DFT results

With PET-MAD-S 1.6 (machine-learned potential), we obtain for AuIn3Sb2Te2 in P-4m2 an atomic volume of 34 Å3/atom.

With HSE06+D3(BJ), we obtain for C22H12S4 in P-1 a calculated band gap Eg of 2.3 eV.

With HSE06, we obtain for GdPd2Al3 in P6/mmm an atomic volume of 18 Å3/atom. In the lab, GdPd2Al3 (P6/mmm) shows a volume of 17.60 Å³/atom (diffraction).

Calculations on AgF2H in R-3m (under 8 GPa pressure) with PET-OMat-S (machine-learned potential) yield an atomic volume of 11 Å3/atom.

With vdW-DF2, we obtain for TaHfW2 in Fm-3m (on the lattice of TaNbW2) a C44 of 74.61 GPa, a νH of 0.359, a longitudinal acoustic velocity (polycrystalline average) of 4.344 km/s, a polycrystalline shear wave velocity of 2.034 km/s and a Debye temperature from elastic constants of 260.0 K.

Calculations on Sn2Ge in Fm-3m with HSE06 yield a calculated band gap Eg of 0.0 eV.

With r²SCAN, we obtain for AgAu3O4 in P1 an atomic volume of 16 Å3/atom.

With r²SCAN, we obtain for Mg2GeTe4 in I-42m (on the lattice of Mg2SiTe4) a calculated band gap Eg of 1.2 eV.

With r²SCAN, we obtain for Fr2SnH6 in P-3m1 a ΔHf of -0.1 eV/atom.

Calculations on Ta2Sn in I4/mmm with HSE06 yield a ΔHf of -0.1 eV/atom.

With non-SCC DFTB (tight binding), we obtain for orthorhombic tridymite (SiO2) in C2221 (+1.6% biaxial strain in the (010) plane) an atomic volume of 14 Å3/atom. In the lab, unstrained SiO2 (C2221) shows a volume of 15.08 Å³/atom (diffraction).

With rMS-RPBEl, we obtain for Ti2VMoS8 in Pmm2 a calculated band gap Eg of 0.0 eV.

With PBEsol, we obtain for Ag4Mg5Tl in P4/mmm (under biaxial strain of +4.5% in the (001) plane) (remark: doubtful) a 589 nm extinction coefficient of 4.730.

Calculations on Y2S2Se in Immm with PBEsol (remark: doubtful) yield an orientationally averaged effective hole mass (harmonic average) of 0.636 m_0.

With HSE06, we obtain for MgHg3Se4 in C2/m a unit-cell parameter a of 13.90 Å, a unit-cell edge length b of 4.073 Å, a cell parameter along the c axis of 7.086 Å, a density of 7.913 g/cc, a mean nearest-neighbour distance of 2.606 Å and a cell angle beta (conventional cell) of 99.74 °.

With PET-MAD-S 1.6+D3(BJ) (machine-learned potential), we obtain for Al2NP in R3m (remark: without LO-TO splitting) a top zone-centre optical mode of 685 1/cm.

Calculations on V2WNb2 in R-3m (at the lattice parameters of V2WMn2) with r²SCAN yield a C33 of 519.8 GPa, a C44 of 95.48 GPa, a νH of 0.427, a longitudinal acoustic velocity (polycrystalline average) of 6.469 km/s, a polycrystalline shear wave velocity of 2.308 km/s and a Debye temperature from elastic constants of 335.8 K.

Calculations on Ca2RuIrO6 in C2/m with mBEEF yield an atomic volume of 11 Å3/atom.

Calculations on WMoRuCu in Pmm2 (under 5 GPa pressure) with PBEsol yield an electronic density of states near the Fermi level (within about 0.2 eV) of 0.734 states/eV per atom and a Fermi velocity averaged over the Fermi surface of 4.007 10⁵ m/s.

With HSE06, we obtain for Mn3NP in Cmcm (remark: doubtful) a ΔHf of -0.3 eV/atom.

With PBEsol, we obtain for Sn3PbO in Cmcm a ΔHf of -0.3 eV/atom.

With DD-RSH-CAM, we obtain for CClAs in I4mm a calculated band gap Eg of 5.9 eV.

With PBEsol, we obtain for CoGaGe in P4/nmm an atomic volume of 14 Å3/atom.

With HSE12s, we obtain for V2CS in P63/mmc an atomic volume of 11 Å3/atom.

Calculations on SrRuFeO6 in P-31c (-4.5% biaxial strain in the (0001) plane) with WC (remark: doubtful) yield a net spin moment of 0.0 μ_B/atom.

With PBEsol, we obtain for Fr3RbBrCl3 in Amm2 (at the lattice parameters of Fr3KBrCl3) an E_onset (α = 10 μm⁻¹) of 5.269 eV, a reflectance at 589 nm of 7.469 %, a n at 589 nm of 1.752, a 589 nm extinction coefficient of 0.000, a n at 193 nm of 2.067 and a 193 nm extinction coefficient of 0.458.

Calculations on SrMnAs in P4/nmm (under 4.5 GPa pressure) with BLYP yield a calculated band gap Eg of 0.0 eV.

Calculations on Bi2MnAlO6 in P4/mmm with r²SCAN yield a ΔHf of -1.9 eV/atom.

With rev-vdW-DF2, we obtain for WTi2S2Se4 in P3m1 (under biaxial strain of -2% in the (0001) plane) an atomic volume of 20 Å3/atom.

Calculations on Ta4Mo in R-3m with EAM (force field) (remark: without LO-TO splitting) yield a top zone-centre optical mode of 186 1/cm.

With MS0, we obtain for SrFe2Se6 in P-31m (at 1.5 GPa) (remark: doubtful) an atomic volume of 23 Å3/atom.

Calculations on TiNb2Cd in P42/mmc with PBEsol+DMFT yield a largest screened d-shell local moment in the paramagnetic phase of 0.271 μB, a highest instantaneous on-site magnetic moment of the d electrons of 1.785 μB and a quasiparticle mass renormalization of 1.214.